First-principles data

crystal & space group & case & functional & volume per atom [Å³/atom] & experiment \\
\hline
monoclinic GaAlO3 & C2/m & - & r2SCAN & 9.8 & - \\
LaCuGa3 & I4mm & - & r2SCAN & 19.1 & volume = 19.17 Å³/atom (293 K, diffraction) \\
Nb-Bi compound NbBi & Pmma, #51 & - & r²SCAN+rVV10 & 25.2 & - \\
Zr₂Se₀.₇₅S₀.₂₅ & Pnnm, #58 & random alloy & r2SCAN & 19.9 & - \\
Sr₀.₇₄₃Ge₀.₂₅₇Te & Fm3̄m, #225 & random alloy & r²SCAN+rVV10 & 35.1 & - \\
InSb₀.₃₇₈As₀.₆₂₂ & F4̄3m, #216 & random alloy & r²SCAN+rVV10 & 30.5 & - \\
Sr-Ir-Zn compound Sr₆IrZn & C2/m, #12 & - & r²SCAN+rVV10 & 44.1 & - \\
SmRh₂B₂C & I4/mmm, #139 & - & r2SCAN & 12.5 & - \\
CsRb3KHg & P21/m & - & r2SCAN & 75.3 & - \\
Ag₀.₇₄₆Cu₀.₂₅₄ & Fm3̄m, #225 & random alloy & r2SCAN & 15.9 & - \\
SbS₂ & C2/m, #12 & - & r²SCAN+rVV10 & 23.3 & - \\
Sr2V0.625Ti0.375O4 & I4/mmm & random alloy & r²SCAN+U & 13.4 & - \\
ordered Zr₀.₅Ti₀.₅Te₂ & P2/m, #10 & - & r²SCAN+rVV10 & 29.1 & - \\
MnIr₀.₇₅Pt₀.₂₅ & P4/mmm, #123 & random alloy & r2SCAN & 13.8 & - \\
W2C & Pnnm & - & r2SCAN & 12.4 & - \\
dysprosium chromate(V) (DyCrO₄) & I4₁/amd, #141 & - & r2SCAN & 13.1 & volume = 13.34 Å³/atom (diffraction) \\